Within MEAM (force field), L10-ordered iron platinum (under biaxial strain of -0.5% in the (001) plane) is found to have a lowest optical phonon at the zone centre (negative if imaginary) of 170.8 cm⁻¹. In experiments on BaTiO3 (P4mm), the volume is 12.81 Å³/atom (298 K, diffraction). Within DFT-LDA, tetragonal barium metatitanate is found to have a volume of 12.4 Å³/atom. Within PET-OMat-S (machine-learned potential), ThGa2 (space group P6/mmm, hexagonal) (under biaxial strain of +1.5% in the (0001) plane) is found to have an energy relative to the unstrained cell of 4.819 meV/atom and a mean in-plane stress, positive in tension of 2.143 GPa. Within DFT (PBEsol), Ti2Si3C3Sn2 (space group R3m, rhombohedral) is found to have a density of 4.923 g/cm³, a mean distance to the nearest neighbour of 2.139 Å, a lattice constant a of 3.152 Å, a lattice constant c of 53.31 Å and a mean distance from the Ti site to its first shell of neighbours of 2.624 Å. Within GW (G0W0 from PBEsol), Li3SbTe3S (space group R3m, rhombohedral) is found to have a calculated band gap of 1.28 eV. GeSnO4 (space group Cmmm) was studied in DFT (PBEsol), where its calculated smallest direct gap equals 0.968 eV. Al2BiSe4 (space group P4/nnc) was studied in r2SCAN meta-GGA, where its hole mass (harmonic mean over directions) equals 1.868 m_e. In experiments on unstrained Na2MoO4 (Fd-3m), the optical gap is 4.57 eV (absorption edge from [F(R)hv]^2 plot, UV-Vis diffuse reflectance). Na2MoO4 (space group Fd-3m) (+0.75% biaxial strain in the (111) plane) was studied in PBE0@PBE, where its calculated smallest direct gap equals 6.921 eV. VWO5 (space group Pmn21) (+2.4% biaxial strain in the (001) plane, other dimensions held) was studied in DFT (PBEsol), where its density of states within about 0.4 eV of the Fermi level equals 0.228 states/eV per atom, its spin polarisation near the Fermi level equals 74.40 %, its largest spin moment on one atom equals 0.750 μB, its energy relative to the unstrained cell equals 14.03 meV/atom and its mean in-plane stress, positive in tension equals 7.190 GPa. half-Heusler MgCuBi (space group F-43m, cubic) was studied in r2SCAN+D3(BJ), where its bulk modulus equals 68 GPa. Within DFT (PBEsol), trilithium nitride (space group P6/mmm, hexagonal) (under biaxial strain of +1% in the (0001) plane) is found to have an energy relative to the unstrained cell of 0.992 meV/atom and a mean in-plane stress, positive in tension of 1.508 GPa. Mg2CdZn2O5 (space group R3m, rhombohedral) was studied in MACE-MPA-0 (machine-learned potential), where its lowest optical phonon at the zone centre (negative if imaginary) equals 45.04 cm⁻¹. Within DFT (PBEsol), W2Mo3 (space group R-3m, rhombohedral) (P = 5 GPa) is found to have a density of states within about 0.2 eV of the Fermi level of 0.770 states/eV per atom. Ba2ZrTiO6 (space group Amm2, orthorhombic) (+0.5% [100] uniaxial strain) was studied in DFT-LDA, where its calculated smallest direct gap equals 3.029 eV. HfSn3O8 (space group I-42m) (at 5 GPa) was studied in HSE06@PBE, where its calculated smallest direct gap equals 3.841 eV. A free-standing 2D crystal of ScSbSe3 was studied in DFT-LDA (remark: doubtful), where its ionization energy equals 6.36 eV. Hg4GeS6 (space group Cc, monoclinic) (under biaxial strain of +0.75% in the (001) plane) was studied in HSE06@PBE, where its calculated band gap equals 1.10 eV. In the lab, unstrained BN (zinc blende (cubic), F-43m) shows a highest zone-centre phonon of 1056 cm⁻¹ (Raman scattering). boron nitride (space group F-43m, cubic) (+2.4% [110] uniaxial strain, lateral dimensions fixed) was studied in r2SCAN meta-GGA (remark: without LO-TO splitting), where its top optical phonon equals 1047 cm-1. Within PET-OMAD-S (machine-learned potential), PtSSe (space group P1, triclinic) (remark: doubtful: it includes the strain energy of another functional's geometry) is found to have an energy of formation of -0.41 eV/atom. ZrTaSi2 (space group Pmc2_1, orthorhombic) was studied in PET-OMAD-S (machine-learned potential), where its lowest optical phonon at the zone centre (negative if imaginary) equals 111.9 cm⁻¹. In the lab, Na2SO4 (Fddd) shows a = 5.868, b = 9.829, c = 12.302 Å (diffraction, on the paper's own axes). In the lab, unstrained Na2SO4 (orthorhombic, Fddd) shows a density of 2680 kg/m³, or 2.68 g/cm³ (298 K). Within r2SCAN meta-GGA, thenardite (disodium sulfate) (under biaxial strain of +3% in the (001) plane) is found to have a lattice constant a of 6.012 Å, a lattice constant b of 9.981 Å, a lattice constant c of 12.09 Å, a density of 2.602 g/cm³, a mean distance to the nearest neighbour of 1.716 Å and a shortest distance from Na to its first shell of neighbours of 2.298 Å. HfSeS (space group P-3m1) was studied in r2SCAN+rVV10 (remark: without LO-TO splitting), where its top optical phonon equals 324 cm-1. Within r2SCAN+D3(BJ)-ATM, Cs2PdC2 (space group P-3m1, trigonal) is found to have a bulk modulus of 33 GPa. Within DFT (PBE), YSc2N3 (space group I4/mmm, tetragonal) is found to have a bulk modulus of 177 GPa.